Calculated properties

Q: What does HSE06+D3(BJ) give for ordered HgTeSe1.5S0.5 (Cm, #8) (ε_biax = +1.5% in the (001) plane, all other strains zero)?
A: The calculated VBM–CBM gap is 0.86 eV.

Task: estimate the DFT-HSE06 result for MgPd3 (R-3m, #166).
Answer: calculated VBM–CBM gap 0.00 eV

Q: What does DD-r2SCANH give for TlAuI2 (C2/m) (+1% uniaxial strain along [001], other dimensions held)?
A: The calculated VBM–CBM gap is 3.08 eV.

Q: What does DFT-HSE06 give for FePt4Rh (Amm2, #38) (at the lattice parameters of FeRhNi4)?
A: The calculated VBM–CBM gap is 0.00 eV.

Q: What does DFT-PBEsol give for post-perovskite GeMgO3 (+1% biaxial strain parallel to (100))?
A: The calculated VBM–CBM gap is 2.65 eV.
As measured, unstrained GeMgO3 (Pbca) has an optical gap of 5.68 eV (polycrystal, 295 K, diffuse reflectance).

Q: What does TASK give for O6Ti3V (R3, #146)?
A: The calculated VBM–CBM gap is 0.00 eV.

Q: What does DFT-HSE06 give for Ca2CuO3 (Immm) (+0.5% uniaxial strain along [001])?
A: The calculated VBM–CBM gap is 0.00 eV.
As measured, unstrained Ca2CuO3 (Immm) has a band gap of 1.7 eV (electron spectroscopy).

Q: What does DD-r2SCANH give for BaBi2S5Sr (Cm, #8)?
A: The calculated VBM–CBM gap is 2.21 eV.

Task: estimate the DFT (LDA) result for Sn3Te5Se (R3).
Answer: calculated VBM–CBM gap 0.00 eV

Task: estimate the DFT-HSE06 result for Cd2ClI2MgSb (Pm, #6).
Answer: calculated VBM–CBM gap 1.39 eV

Q: What does DFT-HSE06 give for Cu4InSc (F-43m, #216) (+2.4% uniaxial strain parallel to [001])?
A: The calculated VBM–CBM gap is 0.00 eV.

Q: What does DFT-HSE06 give for BeTe (P4_2/mnm, #136) (+1% uniaxial strain parallel to [110])?
A: The calculated VBM–CBM gap is 2.63 eV.
In experiments on unstrained BeTe (F-43m), the band gap is 2.8 eV (indirect).

Task: estimate the BLYP result for Pd (Fm-3m, #225) (-0.8% uniaxial strain parallel to [111]).
Answer: calculated VBM–CBM gap 0.00 eV
Experiment gives unstrained Pd (Fm-3m) a band gap of 0 eV (a metal, no gap).

Task: estimate the HSEsol result for Bi2Te3-type In2Te3 (R-3m, #166) (+2.4% uniaxial strain parallel to [0001]).
Answer: calculated VBM–CBM gap 0.00 eV
Experimentally, unstrained In2Te3 (α, F-43m) has a band gap of 1.1 eV (298 K).

Task: estimate the mBEEF result for ordered AgCd0.5Zn1.5GaS4 (P1, #1).
Answer: calculated VBM–CBM gap 2.20 eV

Task: estimate the DFT (LDA) result for Ni2SnZr2 (Cmmm, #65) (+1.5% biaxial strain parallel to (010)).
Answer: calculated VBM–CBM gap 0.00 eV